formula, space group, system, method, remark, top zone-centre optical mode [cm^-1], expt.
rhombohedral BaO3Ti, -, -, DFT (PBEsol), without LO-TO splitting, 518, "highest zone-centre phonon 522 cm⁻¹ (single crystal, Raman scattering)"
InLaN6Sc4, "C2/m, No. 12", -, DFT (PBEsol), without LO-TO splitting, 603, -
BrIn, "Cmcm, No. 63", -, rev-vdW-DF2, without LO-TO splitting, 95, -
AlSb, F-43m, on the lattice of GaSb, SCAN, without LO-TO splitting, 327, unstrained AlSb (F-43m): highest zone-centre phonon 319 cm⁻¹ (infrared reststrahlen reflectivity)
ordered CaCl0.4Br1.6, "P4/n, No. 85", -, DFT (PBEsol), without LO-TO splitting, 228, -
CdHgSSe, "P3m1, No. 156", -, PET-OMAD-S (machine-learned potential), without LO-TO splitting, 255, -
ordered Ge0.25Si0.75, "P3m1, No. 156", -, DFT (LDA), without LO-TO splitting, 495, "Ge0.25Si0.75 (diamond-type random alloy, Fd-3m): highest zone-centre phonon 502 cm⁻¹ (film, 300 K, Raman scattering)"
I2Zn, -, 2D form, DFT (r2SCAN), without LO-TO splitting, 212, -